Calculated properties

* CdO, (110)-cut slab, about 14 Å thick, with Mg for the outermost Cd: LDA calculated smallest direct gap 0.389 eV
* MnTe, (110)-cut slab, about 10 Å thick: PBEsol (remark: not the ground state) lattice constant a 3.944 Å, lattice constant b 5.578 Å, mean distance to the nearest neighbour 2.719 Å, height between the outermost atoms 7.969 Å
* TaMoS4 (P-6m2), neutral Mo vacancy, under +1% of biaxial strain in the (0001) plane, 24-atom cell: PBE+D3(BJ) mean outward shift of the defect site's first shell of neighbours 0.055 Å, largest shift of a host atom 0.070 Å
* BiFe4V4As3 (P-43m, cubic): PBEsol transverse speed of sound in a polycrystal 2.997 km/s, elastic Debye temperature 412.9 K
* GeSi2N4 (P2_1/m, monoclinic): PBEsol mean distance from Ge to its 4 nearest neighbours 1.830 Å
* WSeTe (P63mc), sheet, 3 layers: HSE06@PBE (remark: doubtful: the step to a band edge, which was taken from another method's bands, may not hold here) calculated band gap 0.75 eV
* GeSi2C2Sn (P3m1, trigonal), antimony on the germanium site, 1 in 9: optB88-vdW density of states within about 0.4 eV of the Fermi level 0.139 states/eV per atom
* (0 0 1) Al2Si2O7 surface (C2/c, monoclinic), 4.4 Å film: rigid-ion Morse (force field) surface energy 2.35 J/m2
* In3PAs2 (Imm2, orthorhombic): PBE highest zone-centre vibration of the computed cell 292.3 cm⁻¹
* Pt3Pa (P6_3/mmc, hexagonal): r2SCAN lattice constant a 5.715 Å, lattice constant c 5.088 Å, density 18.84 g/cm³, mean distance to the nearest neighbour 2.840 Å, shortest distance between two atoms 2.834 Å; vs experiment: a = 5.704, c = 4.957 Å (powder, Debye-Scherrer X-ray diffraction)
* cubic ZrN, neutral interstitial nitrogen, 32-atom cell: rev-vdW-DF2 density of states within about 0.4 eV of the Fermi level 0.304 states/eV per atom
* YLuAsBi (R3m, rhombohedral): PET-OMAD-S (machine-learned potential) bulk modulus 61 GPa
* (0 0 1) β-Li2SO4 surface (P2_1/c, monoclinic), 7.9 Å film: LDA (remark: doubtful: it includes the strain energy of another functional's geometry) surface energy 0.34 J/m2
* WSSe (P-6m2, hexagonal), neutral selenium vacancy, 24-atom cell: rev-vdW-DF2 mean outward shift of the defect site's first shell of neighbours -0.081 Å, largest shift of a host atom 0.102 Å
* ordered Mg0.6Zn0.4O (R-3m, rhombohedral): PBE0 calculated widest gap near the Fermi level 5.465 eV, calculated gap between filled and empty levels 5.465 eV
* SnCuO2 (P4mm, tetragonal), nanosheet, 1 layer: LDA (remark: doubtful) work function 5.33 eV
* AlIn4P3As2 (Cm, monoclinic): r2SCANh+D4 calculated widest gap near the Fermi level 1.371 eV, calculated gap between filled and empty levels 1.371 eV
* MgZnCd4O6 (Cm): HSE06@PBE calculated band gap 1.75 eV
* PbGe (F-43m, cubic), neutral lead vacancy, 32-atom cell: PBE density of states within about 0.4 eV of the Fermi level 0.329 states/eV per atom
* CuRh2Se4 (I41/amd): r2SCAN density of states within about 0.4 eV of the Fermi level 0.437 states/eV per atom
* SnTiSr2O6 (I4/m, tetragonal), gallium on the tin site, 1 in 4: RPBE (remark: doubtful: it includes the strain energy of another functional's geometry) substitution energy 0.70 eV
* cooperite (PtS), (1 0 1) slab, 9.0 Å film: PBEsol calculated band gap 0.29 eV; vs experiment: bulk PtS (P42/mmc): optical gap = 0.8 eV (300 K, direct)
* PdTa2Se6 (C2/m, monoclinic): r2SCAN+rVV10 density of states within about 0.4 eV of the Fermi level 0.158 states/eV per atom
* NbWSe4 (P-6m2), Bi substituting for Se (next to 3 Nb), 6.25% Bi: vdW-DF-cx density of states within about 0.4 eV of the Fermi level 0.350 states/eV per atom
* Zr3SiO8 (P-43m, cubic): PBEsol calculated widest gap near the Fermi level 3.931 eV, calculated gap between filled and empty levels 3.931 eV
* AuBr, tellurium on the bromine site in a sheet, 25% Te: r2SCAN (remark: doubtful: the cells may differ in a second way, such as a distortion that only some of them made, so their differences needn't come from the stated change) net spin moment of the cell 0.375 μB, largest spin moment on one atom 0.111 μB
* (11-20) AlSrSi surface (P-6m2, hexagonal), 10.6 Å film: r2SCAN+D4 (remark: doubtful: it includes the strain energy of another functional's geometry) surface energy 1.05 J/m2
* (11-20) Mg2PCl surface (P-6m2, hexagonal), 6.7 Å film: PBE (remark: doubtful: it includes the strain energy of another functional's geometry) surface energy 0.28 J/m2
* K2Ag4Cl4IBr (Pm): AM05 mean electron mass 0.45 m_e
* (0 0 1) MoO2 surface (Fd-3m, cubic), 4.1 Å film: BLYP work function 4.71 eV; vs experiment: MoO2 (P21/c): work function = 5.9 eV (photoemission spectroscopy)
* SnSSe (Cm), sheet, 1 layer: PBE+D3(BJ) (remark: doubtful) ionization energy 6.12 eV
* NiCoIrSi6 (Imm2, orthorhombic), neutral cobalt-on-iridium antisite defect, 36-atom cell, from the pure elements: PET-OMat-S (machine-learned potential) defect formation energy 0.21 eV